First-principles data

When M-YTaO4 (C2/c) is calculated with r2SCAN, the formation energy is -3.60 eV/atom. Experimentally, it has a formation enthalpy of -2067 kJ/mol (powder, 298 K, oxide melt solution calorimetry). When MgPb2S4Sn (Pmm2) is calculated with r2SCAN, the reflectance at 589 nm is 40.30 %, the refractive index at 589 nm is 4.090, the extinction coefficient at 589 nm is 1.223, the refractive index at 193 nm is 1.346 and the extinction coefficient at 193 nm is 1.657.